DFT results

a (100)-oriented Ge2 Si1 surface in Pmn2_1 (8.0 Å film, hydrogen-capped) was studied in DFT-HSE06, where its computed minimum direct band gap equals 1.958 eV. Within DFT-HSE06, a sheet of BiSbTe3 in R3m (2 layers) (remark: doubtful) is found to have an electron affinity (EA) of 4.37 eV. Within PET-OMat-S (machine-learned potential), neutral antisite Pb on the Sn sublattice (Pb_Sn) in Pb1 Se1 Sn1 Te1 in R3m (28-atom cell, from the pure elements) is found to have a ΔEf of -0.23 eV. Within PBEsol+D3, Ge1 O4 Si1 in P2_1/c (remark: doubtful: it includes the strain energy of another functional's geometry) is found to have an E_f of -2.24 eV atom⁻¹. a (11-20)-oriented Hg1 S1 Te1 Zn1 surface in P3m1 (4.3 Å film) was studied in HSE06+D3(BJ), where its computed minimum direct band gap equals 2.931 eV. Within DFT-PBE, As3 Be4 Ca2 P1 in Cm (remark: doubtful) is found to have a relative permittivity εr (electronic contribution, averaged over directions) of 10.19 and a polarization-averaged long-wavelength refractive index of 3.192. Within DFT-HSE06, the (11-20) surface of TiSiC2 in P3m1 (4.8 Å film) is found to have an ionization potential of 4.44 eV. Within DFT-PBEsol, Cr1 Li1 S2 in C2/m is found to have a lattice constant a of 5.828 Å, a b-axis length of 3.448 Å and a c-axis lattice parameter of 5.984 Å. As measured, SiS2 (Ibam) has a formation enthalpy of -250 kJ/mol (298 K, thermochemical tables). HP3-SiS2 was studied in PET-OMat-S+D3(BJ) (machine-learned potential), where its E_f equals -0.75 eV atom⁻¹. A substitutional Bi impurity at the Se site (Bi_Se) (next to 3 Hg and 1 Zn) in Hg1 Se2 Te4 Zn5 in P3m1 (1 in 6) was studied in rSCAN, where its computed maximum bandgap in the neighbourhood of the Fermi energy equals 0.499 eV and its computed E_LUMO − E_HOMO equals 0.000 eV. Within DFT-PBEsol, a (0001) thin film of Ce2 O3 (about 12 Å thick, with S for the outermost O) (remark: doubtful) is found to have a D(E) averaged from about 0.2 eV below to about 0.2 eV above EF of 1.967 states/eV per atom. a (010)-oriented Al2 In1 O6 Sc1 surface in P2_1/c (7.7 Å film) was studied in r2SCAN+rVV10, where its ionization potential equals 6.05 eV. Within DFT (LDA), a (100)-oriented Ge1 Si1 Ti1 surface in Fdd2 (6.1 Å film) (remark: doubtful: it includes the strain energy of another functional's geometry) is found to have a surface energy per unit area of 2.19 J/m^2. Within DFT-PBEsol, a (110)-oriented zincblende MgSe surface (8.4 Å film) is found to have an ionization potential of 6.32 eV. Within MACE-MPA-0 (machine-learned potential), AgAl5 in C2/m is found to have a lowest zone-center optical phonon frequency (negative if imaginary) of 68.77 cm⁻¹. Within DFT-PBE, a (010)-oriented N1 Ti1 Zr1 surface in Cmmm (11.5 Å film) is found to have a surface energy per unit area of 2.41 J/m^2.